DFT results

Calculations on InMgSc (space group P63/mmc, hexagonal) with r2SCAN yield a tensile strain at maximum stress of 28 % and an ideal strength under tension parallel to c of 11.5 GPa.
With PBE0, we obtain for V2TiO4 (space group Fd-3m, cubic) a magnetization M of 0.00 μB per atom.
With diffusion Monte Carlo on cohesion (with LDA's fixed nodes, against r2SCAN+rVV10), we obtain for Mg2CaP2 (space group P-3m1, trigonal) a cohesive energy correction ΔE_coh from diffusion quantum Monte Carlo of -0.27 eV/atom.
Calculations on HfVW (space group Imma) with r2SCAN yield a magnetization M of 0.00 μB per atom.
Calculations on InLiSi2O6 (space group C2/c, monoclinic) with r2SCAN+rVV10, harmonic yield a r2SCAN-calculated lowest optical vibrational frequency at Γ (minus sign for imaginary modes) of 102 cm-1, a highest Γ-point phonon frequency without LO-TO splitting (r2SCAN) of 1061 cm-1, a r2SCAN frequency of the softest cell-doubling mode (imaginary shown as negative) of 42 cm-1, a max. imag. phonon freq. (r2SCAN, listed as negative, 0 if none) of 0 cm-1, an ω_max (r2SCAN) of 1158 cm-1 and an average phonon frequency ⟨ω⟩ calculated with r2SCAN of 480 cm-1.
Calculations on the MnBa2O4 (101) surface (space group Pnma, orthorhombic) with r2SCAN yield a surface energy of 0.67 J/m2.
Calculations on Al2FeMn (space group P4/mmm, tetragonal) (treated as non-magnetic) with r2SCAN yield a theoretical energy gap of 0.00 eV.
With HSE06, we obtain for ZrPtSn (space group F-43m) a magnetization M of 0.00 μB per atom.
With r2SCAN, we obtain for Ti3CO2 (space group Fddd) a volume per atom of 9.9 Å³/atom.
With r2SCAN, we obtain for Ta3Pd7Au2 (space group I4/mmm) a relative surplus of electronic states immediately below the Fermi energy over those immediately above of -12 % and a DOS on the side of EF with fewer states of 0.40 per eV per atom.
Experiment gives CuDy2Ge4O12 (P-1) a volume of 13.24 Å³/atom (diffraction). Calculations on CuDy2Ge4O12 (space group P-1, triclinic) with r2SCAN+rVV10 yield a volume per atom of 13.0 Å³/atom.
Experimentally, NiSb2 (Pnnm) has a density of 8.01 g/cm³ (marcasite, 298 K). Calculations on NiSb2 (space group Pnnm, orthorhombic) with r2SCAN yield a mass per unit volume of 7.92 g/cm³, an energy above the convex hull of competing phases of -22 meV/atom, an E_coh of 3.44 eV/atom and a total density of states (TDOS) at EF of 0.42 per eV per atom.
With diffusion Monte Carlo on cohesion (with LDA's fixed nodes), we obtain for spinel MgY2S4 a diffusion Monte Carlo cohesive energy of 5.329 eV/atom.
With r2SCAN, we obtain for Mo2S3 (space group P21/m, monoclinic) (remark: the magnetic order is undecided) a magnetization M of 0.03 μB per atom.
With r2SCAN, we obtain for InZn2Ti2 (space group Cmmm, orthorhombic) a mass per unit volume of 6.85 g/cm³, an energy above the convex hull of competing phases of 41 meV/atom, an E_coh of 3.18 eV/atom and a total density of states (TDOS) at EF of 0.41 per eV per atom.
With r2SCAN, we obtain for Ga2CuLi6 (space group R-3m, rhombohedral) a mass per unit volume of 3.12 g/cm³, an energy above the convex hull of competing phases of 26 meV/atom, an E_coh of 2.31 eV/atom and a total density of states (TDOS) at EF of 0.36 per eV per atom.
Calculations on TiYSi (space group P4/nmm, tetragonal) with r2SCAN yield a volume per atom of 20.7 Å³/atom.
Calculations on Cu3SiO4 (space group P4/n, tetragonal) with r2SCAN+U yield a largest site-resolved magnetic moment of 0.69 Bohr magnetons, a magnetic polarization J of 0.00 T and an energy gain of the FM state over the most stable alternative spin configuration of -3 meV per magnetic atom.
Calculations on CaLiH3 (space group R-3c, rhombohedral) with r2SCAN yield an elastic shear modulus of 42 GPa and a Young's modulus of elasticity of 91 GPa.
With HSE06, we obtain for Ca3Li4Si2N6 (space group C2/m, monoclinic) a theoretical energy gap of 3.52 eV.
As measured, NaGe2VO6 (C2/c) has a volume of 11.60 Å³/atom (diffraction). With r2SCAN+U, we obtain for pyroxene NaGe2VO6 a volume per atom of 11.6 Å³/atom.
With r2SCAN, we obtain for MoW4O12 (space group C2/m, monoclinic) a largest site-resolved magnetic moment of 0.92 Bohr magnetons, a magnetic polarization J of 0.03 T, an unsigned degree of spin polarisation at EF of 26 % and an energy gain of the FM state over the most stable alternative spin configuration of 16 meV per magnetic atom.
Calculations on ZnNd4S3 (space group I4/mmm, tetragonal) with r2SCAN yield a formation enthalpy of -1.83 eV/atom.
Calculations on C14 Laves phase ScTc2 (space group P63/mmc) with the RPA on formation and cohesion (on r2SCAN's orbitals) yield a RPA formation energy of -0.28 eV/atom and a RPA cohesive energy of 6.21 eV/atom.
Experiment gives PtS2 (P-3m1) a volume of 18.26 Å³/atom (diffraction). Calculations on 1T-PtS2 with r2SCAN+rVV10 yield a volume per atom of 18.7 Å³/atom.
With HSE06, we obtain for AlBaSiH (space group P3m1, trigonal) a theoretical energy gap of 1.20 eV.
With r2SCAN+U+rVV10, we obtain for Rb6Li2MnW6O24·12H2O (space group R-3m, rhombohedral) a volume per atom of 11.8 Å³/atom.
Calculations on ZnK2Te2 (space group P-4m2, tetragonal) with G₀W₀@r2SCAN, before the exciton yield a theoretical fundamental gap from G0W0 without electron–hole interaction of 2.08 eV.
With r2SCAN, we obtain for the (210) surface of Fe2Cd (space group Fd-3m) a WF of 3.99 eV.
Calculations on the NbSe4 (110) surface (space group P4/mcc, tetragonal) with r2SCAN yield a surface energy of 0.03 J/m2.
With r2SCAN, we obtain for the (11-20) surface of KLiBeF4 (space group P63) an IP of 8.36 eV.
With HSE06, we obtain for AgAlO2 (space group P63/mmc) a theoretical Eg (direct) of 4.09 eV.